Calculated properties

formula & space group & system & method & remark & result & experiment \\
\hline
Pt2Si & I4/mmm & (100) surface, 5.9 Å film & PBEsol & - & surface energy per unit area 1.8 J/m^2 & - \\
θ-Al$_2$Cu & I4/mcm, No. 140 & Ni incorporated on the Cu sublattice (Ni$_{Cu}$), 1 in 8 & PBE & doubtful: it includes the strain energy of another functional's geometry & substitution energy E$_{sub}$ -0.9 eV & - \\
otavite (cadmium(II) carbonate) & R-3c, No. 167 & - & PBEsol & - & total (electronic + ionic) dielectric constant 10 & - \\
orthorhombic ordered In$_{0.5}$Ga$_{0.25}$Al$_{0.25}$As & Pmm2, No. 25 & neutral In-on-As antisite defect (In$_{As}$) (next to 2 Al and 2 Ga), 32-atom cell, from the pure elements & PBEsol & - & defect formation energy 2.5 eV & - \\
baddeleyite-type NbNO(010) surface & - & 5.0 Å film & PBEsol & - & surface energy per unit area 2.9 J/m^2 & - \\
tetragonal Ni$_3$Cu$_3$Al$_2$ & P-4m2, No. 115 & neutral Al vacancy defect (Vac$_{Al}$), 32-atom cell, from the pure elements & r2SCAN & doubtful: it includes the strain energy of another functional's geometry & defect formation energy 3.0 eV & - \\
monoclinic ordered Mg$_{0.25}$Cd$_{0.5}$Zn$_{0.25}$O & Pm, No. 6 & As incorporated on the O sublattice (As$_{O}$) (next to 1 Cd, 1 Mg and 2 Zn), 6.25% As & PBEsol & - & unit-cell edge length a 5.330 Å; b 3.506 Å; c lattice constant 6.134 Å; average distance from the impurity site to the 4 nearest atoms 2.514 Å; ΔV/V (per-atom volumes) 4.013 % & - \\
monoclinic Na$_4$SiGeS$_5$O & Cm, No. 8 & - & PBEsol0 & - & theoretical E$_g$ 3.9 eV & - \\
In3P2As & P3m1 & (11-20) surface, 8.3 Å film & LDA & - & E$_{vac}$ − E$_{CBM}$ 4.2 eV & - \\
trigonal Zn$_6$S$_5$Se & P3m1, No. 156 & - & PBEsol & - & unit-cell edge length a 3.817 Å; c lattice constant 18.75 Å & - \\
monoclinic InGaAlN$_3$(100) surface & P2$_1$, No. 4 & 9.8 Å film & PBE & - & IP 5.4 eV & - \\
HfZr & - & (11-20) film, about 10 Å thick, with Ga for the outermost Hf & PBE & - & work function 3.6 eV & - \\
orthorhombic ordered Hf$_{0.2}$Zr$_{0.6}$Ti$_{0.2}$N & Imm2, No. 44 & - & r2SCAN+rVV10 & doubtful: it includes the strain energy of another functional's geometry & E$_{mix}$ (ref. HfZr$_4$N$_5$ and HfTi$_4$N$_5$, both Immm) 22.12 meV/atom & - \\
rhombohedral ordered Ga$_{0.5}$Al$_{0.5}$As & R3m, No. 160 & neutral As vacancy defect (Vac$_{As}$) (next to 4 Ga), 32-atom cell, from the pure elements & MACE-MPA-0 (machine-learned potential) & - & defect formation energy 2.8 eV & - \\
trigonal Ti$_3$W$_3$Al$_2$C$_4$ & P-3m1, No. 164 & Hf incorporated on the W sublattice (Hf$_{W}$) (3-fold site), 11.1% Hf & LDA & - & DOS near E$_F$ (about ±0.4 eV) 0.385 states/eV per atom & - \\
trigonal Ca$_2$AsCl & P3m1, No. 156 & Se incorporated on the Cl sublattice (Se$_{Cl}$), 1 in 9 & r2SCAN & - & substitution energy E$_{sub}$ 1.8 eV & - \\
monoclinic VSn$_2$SSe$_5$ & Cm, No. 8 & nanosheet, 2 layers & LDA & doubtful & work function 5.9 eV & - \\
orthorhombic CoPt$_2$NiAl$_4$ & Amm2, No. 38 & Rh incorporated on the Ni sublattice (Rh$_{Ni}$), under +1.5% of biaxial strain in the (001) plane (on the ordered crystal's own axes), 1 in 4 & PBEsol & - & DOS near E$_F$ (about ±0.4 eV) 0.477 states/eV per atom & - \\
rhombohedral ZnSnN$_2$ (zinc tin nitride) & R3m, No. 160 & Sb incorporated on the Sn sublattice (Sb$_{Sn}$), 1 in 7 & PBE & - & unit-cell edge length a 3.442 Å; c lattice constant 16.59 Å; average distance from the impurity site to the 4 nearest atoms 2.075 Å; ΔV/V (per-atom volumes) 0.763 % & - \\
NbZr2TiSi4 & Pm & - & PBE & - & DOS near E$_F$ (about ±0.4 eV) 0.436 states/eV per atom & - \\
TiMo5 & P2/m & (100) surface, 11.0 Å film & PBE & - & average nearest-neighbor distance 2.613 Å; film thickness measured between the outermost atomic centers 9.617 Å; smallest interatomic separation 2.470 Å & - \\
monoclinic AlFe$_3$Co & Cm, No. 8 & - & MACE-MPA-0 (machine-learned potential) & - & V/N 12 Å³/atom & - \\
AgPTe3 & C2/m & - & PBE+D3 & doubtful: it relaxed to a cell whose proportions differ from the given one's by over 8% & V/N 30 Å³/atom & - \\
Zn$_6$P$_3$I$_2$Cl & - & nanosheet & PBE & doubtful: it includes the strain energy of another functional's geometry & alloy formation energy referenced to the corresponding Zn$_2$PI and Zn$_2$PCl sheets -8.671 meV/atom & - \\
trigonal TaTi$_5$C$_4$Si$_2$ & P3m1, No. 156 & Ga incorporated on the Si sublattice (Ga$_{Si}$) (12-fold site), 16.7% Ga & r2SCAN & - & unit-cell edge length a 3.078 Å; c lattice constant 17.86 Å; average distance from the impurity site to the 12 nearest atoms 2.910 Å; ΔV/V (per-atom volumes) 0.599 % & - \\
orthorhombic Ca2Si & Pnma & neutral Ca vacancy (3-fold site), 24-atom cell, Ca-rich & PBE & doubtful: it includes the strain energy of another functional's geometry & defect formation energy 2.6 eV & - \\
trigonal GeSiCSn & P3m1, No. 156 & neutral Si vacancy defect (Vac$_{Si}$) (next to 1 C), 32-atom cell & r2SCAN & doubtful & net spin magnetization integrated over the cell 0.445 μB; maximum atom-resolved spin moment 0.386 μB & - \\
orthorhombic ordered Sb$_2$S$_{1.5}$Se$_{1.5}$ & Pmn2$_1$, No. 31 & nanosheet, 1 layer & PBE0@PBE & - & theoretical E$_g$ 2.3 eV & Sb2S1.5Se1.5 (alloy, Pnma): band gap 1.33 eV (nanostructure, optical absorption) \\
TiSi (titanium monosilicide) & - & (001)-cut slab, about 10 Å thick & LDA & - & DOS near E$_F$ (about ±0.2 eV) 0.864 states/eV per atom & - \\
tetragonal Ag$_4$WO$_4$(001) surface & I4/mmm, No. 139 & 4.8 Å film & HSE06@PBE & - & theoretical E$_g$ 2.9 eV & - \\
hexagonal HfSTe & P-6m2, No. 187 & Sb incorporated on the S sublattice (Sb$_{S}$), 1 in 8 & PET-OMat-S (machine-learned potential) & doubtful: it includes the strain energy of another functional's geometry & substitution energy E$_{sub}$ 1.7 eV & - \\
orthorhombic GeSi$_5$(100) surface & Imm2, No. 44 & 7.8 Å film, hydrogen-capped & LAK & - & E$_{vac}$ − E$_{CBM}$ 3.2 eV & - \\